DFT results

InAg3(100) surface in I4/mmm, thickness t = 4.2 Å | DFT (PBE) | surface energy: 0.7 J/m²
ordered Sn0.5Si0.25Ge0.25O2 in Pmmm | r2SCAN meta-GGA | highest zone-centre vibration of the computed cell: 895.9 cm⁻¹
K4Na4AsPCl2 in Pm | DFT (PBEsol) | transverse speed of sound in a polycrystal: 1.850 km/s | elastic Debye temperature: 200.5 K
chalcopyrite CuGaSe2 in I-42d, (110) surface, 7.8 Å film | DFT-LDA | calculated smallest direct gap: 1.133 eV; vs experiment: bulk CuGaSe2 (chalcopyrite, I-42d): band gap 1.71 eV
Al6As5Sb in P3m1, point defect Sn_As (site 2 of 5), 1 out of 20 | HSE06 hybrid DFT (remark: doubtful) | calculated widest gap near the Fermi level: 1.038 eV | net spin moment of the cell: 0.000 μB | largest spin moment on one atom: 0.000 μB
LiBC(11-20) surface in P6_3/mmc, thickness t = 6.9 Å | DFT (PBE) | mean distance to the nearest neighbour: 1.732 Å | distance between the film's outermost nuclei: 6.210 Å | shortest distance between two atoms: 1.403 Å
ordered In0.75Al0.125Ga0.125N in Cm | PET-OMat-S (machine-learned potential) | volume: 12 Å³ per atom
defect chalcopyrite CdGa2S4, point defect V_Ga^0 (site 2 of 2), supercell size: 35 atoms, reference: pure elements | DFT (PBE) | formation energy: 5.5 eV
zinc-blende InAs(110) surface in F-43m, thickness t = 17.2 Å | AM05 | ionization energy: 4.8 eV; vs experiment: ionisation energy 5.42 eV ((110) face)
Cu(001) surface in Fm-3m, thickness t = 7.1 Å | DFT (PBEsol) | work function: 4.6 eV; vs experiment: work function 4.59 eV (fcc, single crystal, (001) face)
HfSn2SiO8 in Pmmm | DFT (PBE) (remark: doubtful: it includes the strain energy of another functional's geometry) | formation energy: -2.2 eV per atom
PbHgTe2 in R3m, nanosheet, 2-layer | SCAN (remark: doubtful) | ionization energy: 5.3 eV